First-principles data

compound  space group  system  experiment  theory  result
TiWCo6  No. 187  -  -  PBE  E_f -0.18 eV per atom
PtSi  No. 225  under an applied pressure of 12 GPa  PtSi (Pnma) at ambient pressure: volume 14.79 Å³/atom (diffraction)  PBE  average volume per atom 15.1 Å³ per atom
Sc2Y2AlN5  No. 12  -  -  MACE-MPA-0+D3(BJ) (machine-learned potential)  frequency of the lowest Γ-point optical mode (negative values denote imaginary frequencies) -123.7 cm-1
TiWO5  No. 51  -  -  CHGNet 0.3.0 (machine-learned potential)  average volume per atom 12.1 Å³ per atom